Simulation summary

formula; symmetry; functional; cell volume per atom [A^3/atom]; expt.
tetragonal KMgSb; P4/nmm; LDA; 29.9; volume = 31.65 Å³/atom (diffraction)